Calculated properties

## ordered Zn0.5Cd0.5Se (#115)
vdW-DF2 results
cell volume per atom: 29 A^3/atom

## face-centered tetragonal In, at 4 GPa
r2SCAN+rVV10 results
cell volume per atom: 24 A^3/atom
measured: In (I4/mmm) at ambient pressure: volume 26.02 Å³/atom (diffraction)

## hexagonal MgB2, at 10 GPa
DFT (LDA) results
cell volume per atom: 9 A^3/atom
measured: MgB2 (P6/mmm) at ambient pressure: volume 9.68 Å³/atom (diffraction)

## D022 NbPd3 (#139)
PET-OMAD-S (machine-learned potential) results
cell volume per atom: 15 A^3/atom
measured: volume 14.90 Å³/atom (diffraction)

## Ir2P (#225)
DFT-r2SCAN results
cell volume per atom: 14 A^3/atom
measured: volume 14.19 Å³/atom (diffraction)

## Ti3InN4 (#221)
DFT (LDA) results
cell volume per atom: 10 A^3/atom

## B2 MgAg
DFT (LDA) results
cell volume per atom: 17 A^3/atom
measured: volume 17.64 Å³/atom (diffraction)

## ordered Ge0.25Si0.75 (#156), -0.5% uniaxial strain along [0001]
PET-OMAD-S (machine-learned potential) results
cell volume per atom: 21 A^3/atom

## InAl2N3 (I-4m2)
DFT-r2SCAN results
cell volume per atom: 12 A^3/atom

## AlB2-type ZrB2 (P6/mmm)
PET-MAD-S 1.6 (machine-learned potential) results
cell volume per atom: 10 A^3/atom
measured: volume 10.18 Å³/atom (diffraction)

## ordered Sn0.5Ge0.5 (#51)
DFT-r2SCAN results
cell volume per atom: 29 A^3/atom

## LaAgSb2 (#129)
PET-OMAD-S (machine-learned potential) results
cell volume per atom: 25 A^3/atom

## WGeTa (#107)
DFT-PBEsol results
cell volume per atom: 16 A^3/atom

## moissanite-6H (SiC), +1.6% biaxial strain in the (11-20) plane
PET-OMAD-S+D3(BJ) (machine-learned potential) results
cell volume per atom: 10 A^3/atom
measured: unstrained SiC (6-layer polytype, P63mc): volume 10.36 Å³/atom (diffraction)

## ordered Ga0.5Al0.5As (#166)
PET-OMat-S (machine-learned potential) results
cell volume per atom: 19 A^3/atom

## half-Heusler LuPdSb (#216)
DFT-PBEsol results
cell volume per atom: 22 A^3/atom